Computed values

Formula	Symmetry	System	Theory	Result	experiment
trigonal Ta2Si3C4Ge	P3m1, #156	-	rev-vdW-DF2	ρ_calc 7.298 g cm⁻³; mean NN distance 2.000 Å; unit-cell edge length a 3.100 Å; lattice constant c 15.50 Å; average distance from the Ta site to the atoms in its nearest-neighbour shell 2.071 Å	-
BaSrHfPbO6	P42/mmc	-	GGA-PBEsol	ρ_calc 7.991 g cm⁻³; mean NN distance 2.244 Å; unit-cell edge length a 5.915 Å; lattice constant c 8.395 Å; mean distance d_avg of the 6 nearest atoms from the Pb site 2.124 Å	-
trigonal Pb2Ni2Te5	P-3m1, #164	-	rVV10	ρ_calc 7.896 g cm⁻³; mean NN distance 2.844 Å; unit-cell edge length a 4.021 Å; lattice constant c 17.57 Å; mean distance d_avg of the 6 nearest atoms from the Ni site 2.670 Å	-
orthorhombic KBiHf2O6	Amm2, #38	-	GGA-PBEsol	ρ_calc 8.363 g cm⁻³; mean NN distance 2.128 Å; unit-cell edge length a 8.223 Å; unit cell dimension b 5.749 Å; lattice constant c 5.890 Å; mean distance d_avg of the 11 nearest atoms from the Bi site 2.792 Å	-
rutile PtO2	-	-	GGA-PBEsol	ρ_calc 11.60 g cm⁻³; unit-cell edge length a 4.511 Å; lattice constant c 3.196 Å; mean distance d_avg of the 6 nearest atoms from the Pt site 1.997 Å	a = 4.485, c = 3.13 Å (powder); PtO2 (phase not stated): density 10200 kg/m³, or 10.2 g/cm³ (298 K)
tetragonal LuTaO4	I41md, #109	-	GGA-PBE	ρ_calc 8.841 g cm⁻³; mean NN distance 2.013 Å; unit-cell edge length a 6.939 Å; lattice constant c 6.551 Å; mean distance d_avg of the 6 nearest atoms from the Lu site 2.219 Å	LuTaO4 (phase not stated): density 9.75 g/cm³
cubic Rb4Ca3CdCl12	Im-3m, #229	uniaxially strained by +0.75% along [001]	LDA	ρ_calc 2.958 g cm⁻³; mean NN distance 2.797 Å; shortest center-to-vertex distance in the Cd coordination polyhedron 2.553 Å; distance from Cd to its farthest first-shell neighbor 2.578 Å; mean transverse strain ε_trans -0.117 %	-
tetragonal KLaZr2O6	P4/mmm, #123	-	GGA-PBEsol	ρ_calc 5.446 g cm⁻³; mean NN distance 2.217 Å; unit-cell edge length a 4.093 Å; lattice constant c 8.306 Å; mean distance d_avg of the 6 nearest atoms from the Zr site 2.072 Å	-
layered LiTiO2	-	-	GGA-PBEsol	ρ_calc 4.069 g cm⁻³; mean NN distance 2.055 Å; unit-cell edge length a 2.878 Å; lattice constant c 14.82 Å; mean distance d_avg of the 6 nearest atoms from the Ti site 2.040 Å	LiTiO2 (Fm-3m): density 3.8 g/cm³ (powder, cubic, disordered Li and Ti)
Ge5SnN8	F-43m	-	GGA-PBE	ρ_calc 6.496 g cm⁻³; mean NN distance 1.985 Å; unit-cell edge length a 8.468 Å; mean distance d_avg of the 4 nearest atoms from the Sn site 2.042 Å	-
orthorhombic NiVO3	Cmcm, #63	-	r²SCAN	ρ_calc 3.851 g cm⁻³; mean NN distance 1.822 Å; unit-cell edge length a 5.329 Å; unit cell dimension b 9.685 Å; lattice constant c 5.268 Å; mean distance d_avg of the 5 nearest atoms from the Ni site 1.991 Å	-
MnTiS2Br2	Pmm2	-	rev-vdW-DF2	ρ_calc 4.146 g cm⁻³; mean NN distance 2.472 Å; unit-cell edge length a 3.537 Å; unit cell dimension b 4.843 Å; lattice constant c 7.639 Å; average distance from the S site to the atoms in its nearest-neighbour shell 2.422 Å	-
BaZnSbF	P4/nmm	-	GGA-PBE	ρ_calc 5.772 g cm⁻³; mean NN distance 2.729 Å; unit-cell edge length a 4.482 Å; lattice constant c 9.839 Å; mean distance d_avg of the 4 nearest atoms from the Sb site 2.777 Å	a = 4.438, c = 9.779 Å (293 K, diffraction)
ilmenite-type MgSnO3	R-3, #148	-	GGA-PBE	ρ_calc 5.417 g cm⁻³; mean NN distance 2.063 Å; unit-cell edge length a 5.329 Å; lattice constant c 14.28 Å; mean distance d_avg of the 6 nearest atoms from the Mg site 2.152 Å	a = 5.234 Å (rhombohedral)
orthorhombic SbVO4	Cmmm, #65	-	GGA-PBEsol	ρ_calc 5.931 g cm⁻³; mean NN distance 1.987 Å; unit-cell edge length a 6.430 Å; unit cell dimension b 6.594 Å; lattice constant c 3.126 Å; mean distance d_avg of the 6 nearest atoms from the V site 1.983 Å	SbVO4 (P42/mnm): density 5980 kg/m³
SrMgDySbO6	F-43m	-	GGA-PBE	ρ_calc 5.668 g cm⁻³; mean NN distance 2.195 Å; unit-cell edge length a 8.324 Å; mean distance d_avg of the 12 nearest atoms from the Mg site 2.945 Å	-
monoclinic CdZn2O3	C2, #5	-	GGA-PBEsol	ρ_calc 6.127 g cm⁻³; mean NN distance 2.007 Å; unit-cell edge length a 10.46 Å; unit cell dimension b 4.729 Å; lattice constant c 6.694 Å; conventional-cell β 107.6 °	-
rhombohedral LiAgH2	R-3m, #166	-	GGA-PBEsol	ρ_calc 5.339 g cm⁻³; mean NN distance 2.074 Å; unit-cell edge length a 2.957 Å; lattice constant c 14.39 Å; mean distance d_avg of the 3 nearest atoms from the H site 2.061 Å	-
monoclinic TaW2N3	Cm, #8	-	r²SCAN	ρ_calc 15.67 g cm⁻³; mean NN distance 2.191 Å; unit-cell edge length a 7.633 Å; unit cell dimension b 2.891 Å; lattice constant c 5.777 Å; conventional-cell β 100.9 °	-
tetragonal AgH2N	P42/ncm, #138	-	PBE+D3(BJ)	ρ_calc 5.714 g cm⁻³; mean NN distance 1.398 Å; unit-cell edge length a 4.001 Å; lattice constant c 8.995 Å; mean distance d_avg of the 8 nearest atoms from the Ag site 2.556 Å	-
monoclinic Cd4SSeTe2	Pm, #6	-	rev-vdW-DF2	ρ_calc 6.627 g cm⁻³; mean NN distance 2.760 Å; unit-cell edge length a 4.222 Å; unit cell dimension b 4.192 Å; lattice constant c 11.55 Å; conventional-cell β 90.01 °	-
ScAl4BN6	P3m1	-	GGA-PBEsol	ρ_calc 3.314 g cm⁻³; mean NN distance 1.824 Å; unit-cell edge length a 3.093 Å; lattice constant c 14.99 Å; mean distance d_avg of the 4 nearest atoms from the Sc site 2.009 Å	-
monoclinic K2Hg3Pb2S8	C2, #5	-	GGA-PBEsol	ρ_calc 5.274 g cm⁻³; mean NN distance 2.534 Å; unit-cell edge length a 10.01 Å; unit cell dimension b 8.564 Å; lattice constant c 9.925 Å; conventional-cell β 91.37 °	-
TaReB	Fmmm	-	GGA-PBE	ρ_calc 16.61 g cm⁻³; mean NN distance 2.393 Å; unit-cell edge length a 4.857 Å; unit cell dimension b 7.824 Å; lattice constant c 7.956 Å; mean distance d_avg of the 15 nearest atoms from the Ta site 2.789 Å	-